Computed values

When a two-dimensional crystal of Zr₂SnPtSe₈ is calculated with DFT (LDA), the E_vac − E_CBM is 5.34 eV.
We ran DFT (LDA) on PdCo₂Si₆ (No. 164) (biaxial ε∥ = -1.5%, (101̄0) plane) and found that its lattice parameter c is 9.612 Å, its D_calc is 5.506 g/cm³, its avg. NN distance rNN is 2.270 Å, its shortest bond length from Pd to its first coordination sphere is 2.413 Å, its maximum first-shell Pd–neighbour separation r_max is 2.562 Å and its strain component in the direction normal to (101̄0) is 1.973 %.
We ran DFT-r2SCAN on HfV₂H₄ (No. 88) and found that its volume per atom is 8.1 Å^3/atom.
When NiAg₃Al₃ (No. 8) is calculated with DFT (LDA), the DOS within ~0.2 eV of EF is 0.238 states/eV per atom.
We ran PW91 on SrAg2 (Imma) and found that its calculated bandgap is 0.00 eV.
We ran MACE-MPA-0 (machine-learned potential) on Sn₂PbSi (No. 11) and found that its VRH shear modulus G is 9.04 GPa, its VRH-averaged elastic modulus E is 24.95 GPa, its ν (Hill average) is 0.380, its longitudinal sound velocity vl (polycrystalline) is 2.803 km s⁻¹, its vt (polycrystal) is 1.234 km s⁻¹ and its θD from the mean sound velocity is 129.2 K.
We ran DFT-PBEsol on InVO₄ (No. 65) (at the lattice parameters of GaVO₄) and found that its avg. NN distance rNN is 1.828 Å and its average distance from the In site to its 6 nearest neighbors is 2.029 Å.
We ran DFT-r2SCAN on AuAg₂Cu₂In₇ (No. 3) (biaxial ε∥ = -1%, (001) plane) and found that its volume per atom is 20.4 Å^3/atom.
We ran GFN1-xTB (tight binding) on 4H-SiC (No. 186) (remark: without LO-TO splitting) and found that its maximum zone-center phonon frequency (no LO-TO splitting) is 759 cm⁻¹. As measured, SiC (3-layer polytype, F-43m) has a highest zone-centre phonon of 795 cm⁻¹ (Raman).
We ran DFT (LDA) on IrPd₃ (No. 187) and found that its DOS(EF) is 1.760 states/eV per atom.
When Na2TaNbO6 (R3) is calculated with DFT-PBE, the me* is 0.64 m_e.
We ran HSE06@PBE on LiBS2 (I-42d) and found that its calculated lowest direct band-gap energy E_dir is 3.397 eV.
When MgZn₆O₇ (No. 44) is calculated with mBJ, the harmonic average of the effective mass of holes over crystal directions is 1.112 m_e.
When In2AlP2Sb (Imm2) (-1% uniaxial strain along [001]) is calculated with WC, the calculated bandgap is 0.27 eV.
When B₃PAs₂ (No. 44) (biaxial ε∥ = +1.6%, (100) plane) is calculated with PET-MAD-S 1.6 (machine-learned potential), the softest optical mode frequency at q = 0 (negative if unstable) is 183.1 cm⁻¹.
When SiGe (No. 44) (biaxial ε∥ = +1%, (001) plane) is calculated with GFN1-xTB (tight binding), the strain energy is 2.157 meV/atom and the ⟨σ∥⟩ (tension positive) is 1.474 GPa.
We ran rev-vdW-DF2 on BiO₂ (No. 136) and found that its DOS within ~0.2 eV of EF is 0.402 states/eV per atom.
When AlBAs₂ (No. 187) is calculated with DFT-PBEsol (remark: doubtful), the DOS within ~0.2 eV of EF is 0.053 states/eV per atom.
When TaWS₂Te₂ (No. 8) is calculated with r²SCAN+D3(BJ), the formation energy per atom is -0.63 eV per atom.
We ran TPSS on In₂SbCl (No. 31) (uniaxially strained by +2% along [010]) and found that its calculated lowest direct band-gap energy E_dir is 0.486 eV.
When Pb2ZnSeTe2 (P3m1) (at 6 GPa) is calculated with DFT-HSE06, the calculated bandgap is 0.00 eV.
We ran HSE06@PBE on cubic double perovskite Sr₂GaSbO₆ and found that its calculated bandgap is 2.83 eV. As measured, Sr2GaSbO6 (I4/m) has a band gap of 3.52 eV (powder, 295 K, diffuse reflectance).
We ran revPBE on GeSiO₄ (No. 9) (biaxial ε∥ = -0.8%, (001) plane) (remark: doubtful) and found that its harmonic average of the effective mass of holes over crystal directions is 3.876 m_e.
When Hg₃SeTe₂ (No. 156) (at the lattice parameters of Cd₃SeTe₂) is calculated with PET-OMAD-S (machine-learned potential), the softest optical mode frequency at q = 0 (negative if unstable) is 12.95 cm⁻¹.
We ran rVV10 on SnGeSeTe (No. 160) and found that its volume per atom is 29.3 Å^3/atom.
When In2ScAl2N5 (R3m) is calculated with PET-OMat-S (machine-learned potential), the softest optical mode frequency at q = 0 (negative if unstable) is 59.21 cm⁻¹.
We ran PET-OMat-S (machine-learned potential) on NaScF4 (P-6) (+2% biaxial strain in the (11-20) plane) and found that its volume per atom is 11.2 Å^3/atom. Measurements on unstrained NaScF4 (P31) find a volume of 12.50 Å³/atom (293 K, diffraction).
When Al₃PAs₂ (No. 156) is calculated with DFT-PBE, the me* is 0.33 m_e.
We ran DFT-PBEsol on Ti2CS (P63/mmc) and found that its a-axis lattice constant is 3.164 Å, its lattice parameter c is 11.14 Å, its D_calc is 4.804 g/cm³ and its avg. NN distance rNN is 2.224 Å. Measurements on Ti2CS (P63/mmc) find a = 3.2, c = 11.2 Å (hexagonal) and a density of 4.6 g/cm³ (211 MAX phase).
When CaMnAsBi (I4/mmm) is calculated with DFT (LDA), the magnetic moment per atom is 0.00 μB per atom.
When GaSi2VO8 (I-4m2) is calculated with DFT-PBE, the D_calc is 4.375 g/cm³, the avg. NN distance rNN is 1.685 Å, the a-axis lattice constant is 6.188 Å, the lattice parameter c is 6.043 Å and the average distance from the Ga site to its 8 nearest neighbors is 2.140 Å.
When a two-dimensional crystal of SnBi₂Se₄ is calculated with DFT-PBE (remark: doubtful: so small a gap may close between the k-points), the calculated bandgap is 0.02 eV.